Simulation summary

ordered Sn2CdS1.5Te1.5 (P3m1, no. 156), in the unit cell of Sn4Ge2S3Te3
functional: r²SCAN
mean distance to the nearest neighbour: 2.972 Å
mean distance from the Cd site to its 6 nearest neighbours: 2.936 Å

KGaSe2 (I-42d)
functional: LDA
electron effective mass: 0.24 m_e

Ti3S4SeTe (P3m1), at 8 GPa
functional: HSE06+D3(BJ)
density of states within about 0.2 eV of the Fermi level: 0.199 states/eV per atom

TiWS2Se2 (P-3m1, no. 164), in the unit cell of NbWS2Se2
functional: HLE17
density of states within about 0.4 eV of the Fermi level: 0.351 states/eV per atom

ordered Mg0.25Zn0.75Se0.25Te0.75 (P3m1, no. 156)
functional: r²SCAN
electron effective mass: 0.16 m_e

RuRhP (F-43m, no. 216)
functional: LDA
density of states within about 0.2 eV of the Fermi level: 0.939 states/eV per atom
mean Fermi velocity: 4.799 10⁵ m/s

Cu2CdSiS3Se (Cm)
functional: MACE-MPA-0 (machine-learned potential)
formation energy: -0.48 eV/atom

melilite-type Ca2ZnGe2O7
functional: r²SCAN
formation energy: -2.39 eV/atom

ordered In0.4Al0.6P0.2As0.8 (Imm2, no. 44), +3% isotropic strain within the (001) plane
functional: evGW@r2SCAN
calculated smallest direct gap: 1.836 eV

Pr2S2Te (I4/mmm, no. 139)
functional: GGA-PBEsol
magnetic moment: 0.80 μB/atom

Fe3Co (Immm), +1.5% biaxial strain in the (010) plane
functional: GGA-PBEsol
density of states within about 0.2 eV of the Fermi level: 0.512 states/eV per atom
mean Fermi velocity: 4.451 10⁵ m/s
spin polarisation near the Fermi level: -15.41 %
largest spin moment on one atom: 2.653 μB
energy relative to the unstrained cell: 5.965 meV/atom
mean in-plane stress, positive in tension: 5.558 GPa

Ag3AsO4 (C2/c)
functional: SevenNet-0 (machine-learned potential)
volume: 15.5 Å³/atom
observed: Ag3AsO4 (P-43n): volume 14.31 Å³/atom (diffraction)

NbV3Mo2Si2 (Pmm2, no. 25), under uniaxial strain of +1.5% in the [010] direction, other dimensions fixed
functional: r2SCAN+SOC
density of states within about 0.2 eV of the Fermi level: 0.611 states/eV per atom

ordered Cd0.6Zn0.4Se0.6Te0.4 (Cm, no. 8), ε_[100] = -1.5%, uniaxial
functional: r²SCAN
electron effective mass: 0.10 m_e

CrNiF6 (R-3, no. 148)
functional: WC
magnetic moment: 0.00 μB/atom

CuNiO2 (R-3m, no. 166), in the unit cell of CuFeO2
functional: HSE
remark: doubtful: a control may not isolate what it is meant to, or may not be quite as described
calculated band gap: 0.00 eV
observed: CuNiO2 (phase not stated): band gap 2.4 eV (sol-gel film, grain size 115 nm)

MoPdSe4 (P21/c)
functional: SevenNet-0 (machine-learned potential)
volume: 20.2 Å³/atom

LaIrPdSb2 (P4/nmm, no. 129), ε_[001] = -1.5%, uniaxial
functional: r²SCAN
volume: 22.3 Å³/atom

WMo2Ru3 (P-6m2, no. 187)
functional: RPA@r2SCAN
formation energy: 0.09 eV/atom

CsIO3 (R3m, no. 160), -1.6% isotropic strain within the (0001) plane
functional: PET-OMat-S (machine-learned potential)
energy relative to the unstrained cell: 1.681 meV/atom
mean in-plane stress, positive in tension: -0.789 GPa

ordered Ba0.5Sr0.5SeO4 (P-3m1, no. 164)
functional: SevenNet-0 (machine-learned potential)
shear modulus (Hill average): 14.19 GPa
Young's modulus (Hill average): 38.35 GPa
elastic constant C11: 65.65 GPa
elastic constant C12: 36.03 GPa
elastic constant C13: 29.82 GPa
elastic constant C33: 64.44 GPa

Ni5Ag3 (Fmmm, no. 69), ε_[100] = -2.4%, uniaxial
functional: r²SCAN
volume: 13.0 Å³/atom

Sc2GeS4 (Fd-3m, no. 227)
functional: PBE0
calculated band gap: 2.04 eV

W2Co3Cu (R-3m, no. 166), in the unit cell of Nb2Co3Cu
functional: GGA-PBEsol
transverse speed of sound in a polycrystal: 2.926 km/s
elastic Debye temperature: 418.3 K